Computed values

At the r2SCAN level, CaNi2As2 [I4/mmm] shows a calculated bandgap of 0.00 eV. Experimentally, it has a band gap of 0 eV (a metal, no gap).
At the diffusion Monte Carlo on cohesion (with LDA's fixed nodes) level, rhombohedral discandium trisulfide (Sc2S3) [R-3c] shows an atomisation energy per atom calculated with diffusion QMC of 5.45 eV atom⁻¹. When Sc2S3 (Fddd) is measured, the cohesive energy is 5.71 eV per atom (heats of formation).
At the r2SCAN level, rhombohedral Zn3Al2Te6 [R3] shows a magnetic moment of 0.00 μ_B/atom.
At the r²SCAN+rVV10 level, pyrite-type PtSb2 [Pa-3] shows a calculated bandgap of 0.00 eV. Experimentally, it has a band gap of 0.1 eV (indirect, approximate, optical absorption).
At the r2SCAN level, rhombohedral Y4AsS3 [R-3m] shows a bulk modulus B_0 of 93 GPa.
At the r2SCAN level, hcp elemental iron shows a formation enthalpy of 0.17 eV atom⁻¹.
At the r2SCAN level, tetragonal Pr4CuS3 [I4/mmm] shows a shear modulus μ of 41 GPa and an elastic modulus of 105 GPa.
At the r²SCAN+U level, orthorhombic TlGaO3 [Pnma] (without spin polarization) shows a mass per unit volume of 9.65 g/cc.
According to r2SCAN, the (131) surface of Ta3Al2Si4 [Fddd] has a WF of 4.48 eV.
At the GW (G₀W₀@r²SCAN) level, monoclinic BaW2O6 [C2/m] shows a calculated bandgap of 2.92 eV.
According to r2SCAN, a (001)-oriented surface of tetragonal Ba3V2O7 [I4/mmm] has a WF of 1.24 eV.
According to r²SCAN+DMFT at 600 K, paramagnetic, BaV4O9 [P4/n] (double counting: following, bands: r2scan, kelvin: 600) has an E_g (DMFT, paramagnetic) of 1.66 eV, a largest long-time local moment (z component, paramagnetic DMFT) of 1.01 Bohr magnetons and a maximum instantaneous local moment along a single axis (DMFT) of 1.59 Bohr magnetons.
According to DD-RSH-CAM with spin-orbit coupling, trigonal thallium pyrovanadate (Tl4V2O7) [P-3m1] has a calculated DD-RSH-CAM minimum direct gap minus fundamental gap of 0.02 eV.
According to r²SCAN+rVV10, rhombohedral Mg3Al2Se6 [R3] has a mass per unit volume of 3.48 g/cc, a decomposition energy ΔE_d (compound minus competing phases) of 49 meV per atom and a cohesive energy of the solid of 3.87 eV atom⁻¹.
According to r2SCAN, cubic Ba6PuO8 [Fm-3m] has a volume per atom of 21.5 Å^3/atom.
According to r2SCAN, tetragonal ThGeSe [I4/mmm] has a volume per atom of 24.2 Å^3/atom.
At the HSE06 level, cubic Eu2OsH6 [Fm-3m] shows a calculated lowest direct bandgap of 2.12 eV.
At the r2SCAN level, a (210)-oriented surface of tetragonal Zr3Ir [I-42m] shows a specific surface energy of 1.79 J m⁻².
At the r2SCAN level, a (11-21)-oriented surface of hexagonal HfPtAl [P-62m] shows a specific surface energy of 1.84 J m⁻².
According to r2SCAN, Co2ZnSi [P4/mmm] has a bulk modulus B_0 of 200 GPa.
At the r2SCAN level, cubic TiCoBi [F-43m] shows a calculated lowest direct bandgap of 1.75 eV.
According to r2SCAN, tetragonal HoMn2Al2C [P4/mmm] (remark: 4f moments left out) has a maximum on-site magnetic moment of 1.45 Bohr magnetons, a magnetization of 0.00 T, an absolute DOS spin polarization at E_F of 0.00 % and a FM stabilisation energy against the most favourable competing order of -12 meV per magnetic atom.
According to G₀W₀@r²SCAN, with spin-orbit coupling where it matters, averaged at 300 K, over all directions, IrSbS [Pca21] (start: r²SCAN, carriers: electrons) has a G0W0 avg. electron mass m* of 0.62 m0.
At the DD-RSH-CAM with spin-orbit coupling level, monoclinic Li5NbO5 [C2/m] shows a calculated DD-RSH-CAM minimum direct gap minus fundamental gap of 0.18 eV.
At the r²SCAN+DMFT at 600 K with a fixed double counting, paramagnetic level, monoclinic vanadium(IV) telluride (VTe2) [C2/m] shows a gap in the paramagnetic DMFT spectral function of 0.0 eV, a maximum instantaneous local moment along a single axis (DMFT) of 2.06 Bohr magnetons and a largest long-time local moment (z component, paramagnetic DMFT) of 1.01 Bohr magnetons.
According to r²SCAN+U, monoclinic divanadium trioxide (V2O3) [C2/c] has a bulk modulus B_0 of 216 GPa. When V2O3 (α-Al2O3 type (trigonal), R-3c) is measured, the bulk modulus is 170.4 GPa (single crystal, 298 K, adiabatic, Hill average, ultrasonic pulse).
At the r2SCAN level, orthorhombic ordered Mg0.5Cd0.5O [Pna21] shows a shear modulus μ of 32.2 GPa and an elastic modulus of 88.5 GPa.
According to r2SCAN, olivine-type dicalcium germanate has a mass per unit volume of 3.56 g/cc, a decomposition energy ΔE_d (compound minus competing phases) of -34 meV per atom and a cohesive energy of the solid of 5.58 eV atom⁻¹. In experiments on it, the density is 3.53 g/cm³ (γ, olivine type).
According to r2SCAN, cubic Nb3Co2Si [Fd-3m] has a maximum on-site magnetic moment of 1.22 Bohr magnetons, a magnetization of 0.32 T, an absolute DOS spin polarization at E_F of 22 % and a FM stabilisation energy against the most favourable competing order of 10 meV per magnetic atom.
At the r2SCAN level, orthorhombic Ba4MgSi2N6 [Fddd] shows a volume per atom of 17.6 Å^3/atom.
At the r2SCAN level, the (221) surface of Ta3Sn [Pm-3n] shows a specific surface energy of 2.17 J m⁻².
At the PBEsol+DMFT at 600 K with a fixed double counting level, tetragonal MnFeAl2 [P4/mmm] shows a spectral weight on magnetic ions normalised to the total at the poorer edge of the DMFT energy gap, assigned 0 if there is no gap or a broad band sets it of 0.00 % and a DMFT lasting moment m averaged over the Mn sites of 2.63 Bohr magnetons.